First-principles data

r²SCAN+U fit to orders, Monte Carlo predicts that FeCrF6 (R-3) (transition: Curie) has a Curie temperature from exchange parameters fitted to energies of magnetic configurations of 97 K.

r²SCAN+U fit to orders, Monte Carlo gives Li5Cr3O8 (lithium chromium oxide) (P1, #1) (transition: Curie) a Curie temperature from exchange parameters fitted to energies of magnetic configurations of 90 K.

r²SCAN+U fit to orders, Monte Carlo predicts that Pb2Mn7O9 (lead manganese oxide) (Imm2, #44) (transition: Curie) has a Curie temperature from exchange parameters fitted to energies of magnetic configurations of 193 K.

r²SCAN+U fit to orders, Monte Carlo predicts that Cr2VMoO8 (chromium vanadium molybdenum oxide) (Cm, #8) has a Curie temperature from exchange parameters fitted to energies of magnetic configurations of 118 K.

r²SCAN+U fit to orders, Monte Carlo gives KPdCrF6 (potassium palladium chromium fluoride) (R3, #146) a Curie temperature from exchange parameters fitted to energies of magnetic configurations of 148 K.

r²SCAN+U fit to orders, Monte Carlo predicts that MnO(OH) (P2_1, #4) (transition: Curie) has a Curie temperature from exchange parameters fitted to energies of magnetic configurations of 118 K.

r²SCAN+U fit to orders, Monte Carlo predicts that MnPdF4 (manganese palladium fluoride) (Pmmm, #47) (transition: Curie) has a Curie temperature from exchange parameters fitted to energies of magnetic configurations of 242 K.

r²SCAN+U fit to orders, Monte Carlo gives BiMnO3 (bismuth manganese oxide) (C2/c, #15) (transition: Curie) a Curie temperature from exchange parameters fitted to energies of magnetic configurations of 274 K. Measurements on it find a Curie temperature of 100 K (roughly, by magnetometry, on a single crystal).

r²SCAN+U fit to orders, Monte Carlo gives Ac2NiCrO6 (actinium nickel chromium oxide) (C2/m, #12) (transition: Curie) a Curie temperature from exchange parameters fitted to energies of magnetic configurations of 121 K.

r²SCAN+U fit to orders, Monte Carlo gives Fe5Ti3O12 (iron titanium oxide) (P1, #1) (transition: Curie) a Curie temperature from exchange parameters fitted to energies of magnetic configurations of 165 K.

r²SCAN fit to orders, Monte Carlo predicts that Zn2MnPI3 (Pmm2) (transition: Curie) has a Curie temperature from exchange parameters fitted to energies of magnetic configurations of 401 K.

r²SCAN+U fit to orders, Monte Carlo gives FeVO3 (iron vanadium oxide) (R-3, #148) (transition: Curie) a Curie temperature from exchange parameters fitted to energies of magnetic configurations of 550 K. In the lab, FeVO3 (phase not stated) shows a Curie temperature of 445 K (approximate; small spontaneous net moment vanishes, vibrating coil magnetometer).

r²SCAN+U+rVV10 fit to orders, Monte Carlo predicts that VO(OH)2 (C2/c, #15) has a Curie temperature from exchange parameters fitted to energies of magnetic configurations of 6 K.

r²SCAN+U fit to orders, Monte Carlo gives Li4Fe3F12 (lithium iron fluoride) (C2, #5) (transition: Curie) a Curie temperature from exchange parameters fitted to energies of magnetic configurations of 71 K.

r²SCAN+U fit to orders, Monte Carlo predicts that MnCl2 (manganese chloride) (P2/m, #10) (transition: Curie) has a Curie temperature from exchange parameters fitted to energies of magnetic configurations of 50 K.

r²SCAN+U fit to orders, Monte Carlo predicts that Ni2Mn3O8 (C2/m) (transition: Curie) has a Curie temperature from exchange parameters fitted to energies of magnetic configurations of 202 K.

r²SCAN+U fit to orders, Monte Carlo predicts that Ac2CoMnO6 (C2/m) has a Curie temperature from exchange parameters fitted to energies of magnetic configurations of 350 K.

r²SCAN+U fit to orders, Monte Carlo predicts that spinel MnFe2O4 (transition: Curie) has a Curie temperature from exchange parameters fitted to energies of magnetic configurations of 538 K. In experiments on it, the Curie temperature is 573 K (spinel, about 20% inverse).

r²SCAN+U fit to orders, Monte Carlo gives NaCrF6 (sodium chromium fluoride) (R-3, #148) a Curie temperature from exchange parameters fitted to energies of magnetic configurations of 3 K.

r²SCAN+U fit to orders, Monte Carlo gives Ac2NiMnO6 (actinium nickel manganese oxide) (I4/m, #87) a Curie temperature from exchange parameters fitted to energies of magnetic configurations of 321 K.

r²SCAN+U fit to orders, Monte Carlo gives VO2 (vanadium oxide) (Pca2_1, #29) (transition: Curie) a Curie temperature from exchange parameters fitted to energies of magnetic configurations of 247 K.

r²SCAN+U fit to orders, Monte Carlo predicts that NiMn7O12 (C2/c) (transition: Curie) has a Curie temperature from exchange parameters fitted to energies of magnetic configurations of 136 K.

r²SCAN+U fit to orders, Monte Carlo gives double perovskite Bi2NiMnO6 (P2_1/c, #14) a Curie temperature from exchange parameters fitted to energies of magnetic configurations of 147 K. When Bi2NiMnO6 (double perovskite) is measured, the Curie temperature is 140 K (bulk, high-pressure phase).

r²SCAN+U fit to orders, Monte Carlo predicts that LaMnO3 (P21/c) has a Curie temperature from exchange parameters fitted to energies of magnetic configurations of 583 K. As measured, LaMnO3 (phase not stated) has a Curie temperature of 170 K (nonstoichiometric, 20% Mn4+, neutron diffraction).

r²SCAN+U+rVV10 fit to orders, Monte Carlo gives CrVO3(OH) (Pm, #6) a Curie temperature from exchange parameters fitted to energies of magnetic configurations of 155 K.

r²SCAN+U fit to orders, Monte Carlo predicts that LiCrVF6 (lithium chromium vanadium fluoride) (P-31c, #163) (transition: Curie) has a Curie temperature from exchange parameters fitted to energies of magnetic configurations of 68 K.

r²SCAN+U fit to orders, Monte Carlo predicts that LiPdCrF6 (lithium palladium chromium fluoride) (P-31c, #163) has a Curie temperature from exchange parameters fitted to energies of magnetic configurations of 113 K.

r²SCAN fit to orders, Monte Carlo gives MnNbO4 (manganese niobium oxide) (I4_1md, #109) (transition: Curie) a Curie temperature from exchange parameters fitted to energies of magnetic configurations of 87 K.